DFT results

Nb2O2(Se2O5)(SeO3)2 (Pc); DFT (r2SCAN); n (E ∥ b) 1.990; refractive index for light polarized at θ = 8° from z and φ = 180° from x 2.035; refractive index for light polarized at θ = 82° from z and φ = 0° from x 2.122
monoclinic ordered RuAs0.5P1.5 (Pm); DFT (r2SCAN); n (E ∥ b) 3.950; refractive index for light polarized at θ = 83° from z and φ = 0° from x 4.307; refractive index for light polarized at θ = 7° from z and φ = 180° from x 4.472
orthorhombic C3H4AgN3 (Pna2_1); DFT (r2SCAN); na 1.826; n (E ∥ b) 1.854; n (E ∥ c) 1.648
TeF4 (P212121); DFT (r2SCAN); na 1.580; n (E ∥ b) 1.706; n (E ∥ c) 1.642
berlinite-type GaPO4; DFT (r2SCAN); ordinary index of refraction no (E ⊥ c) 1.607; n (E ∥ c) 1.626 [observed: refractive index 1.599 (single crystal, in the basal plane), refractive index 1.611 (single crystal, along c)]
tetragonal ordered Cd0.5Zn0.5Se (P-4m2); DFT (r2SCAN); ordinary index of refraction no (E ⊥ c) 2.546; n (E ∥ c) 2.555
RbGe3TaO9 (P-6c2); DFT (r2SCAN); ordinary index of refraction no (E ⊥ c) 1.714; n (E ∥ c) 1.788
rhombohedral Mg2ZnMoO6 (R3); DFT (r2SCAN); ordinary index of refraction no (E ⊥ c) 2.130; n (E ∥ c) 1.964
triclinic MgAl2Te3Se (P1); DFT (r2SCAN); refractive index for light polarized at θ = 73° from z and φ = −82° from x 2.434; refractive index for light polarized at θ = 89° from z and φ = 9° from x 2.451; refractive index for light polarized at θ = 17° from z and φ = 102° from x 2.487
ScNbPt2Sn2 (Pmn21); DFT (r2SCAN); na 4.212; n (E ∥ b) 4.169; n (E ∥ c) 4.180
trigonal BaSiTeO6 (P312); DFT (r2SCAN); ordinary index of refraction no (E ⊥ c) 1.812; n (E ∥ c) 1.717
tetragonal MgAl2Se4 (I-4); DFT (r2SCAN); ordinary index of refraction no (E ⊥ c) 2.222; n (E ∥ c) 2.255
α-cristobalite GeO2 (P41212); DFT (r2SCAN); ordinary index of refraction no (E ⊥ c) 1.669; n (E ∥ c) 1.664 [observed: GeO2 (α-quartz type, P3121): refractive index 1.695 (in the basal plane), refractive index 1.735 (along c)]
MgZnTe2 (Pmn21); r²SCAN and r²SCAN+rVV10; na 2.515; n (E ∥ b) 2.481; n (E ∥ c) 2.492
orthorhombic Li2VO2(PO4) (Pna2_1); DFT (r2SCAN); na 1.757; n (E ∥ b) 1.822; n (E ∥ c) 1.833
Mg3TeO6 (R3); DFT (r2SCAN); ordinary index of refraction no (E ⊥ c) 1.800; n (E ∥ c) 1.790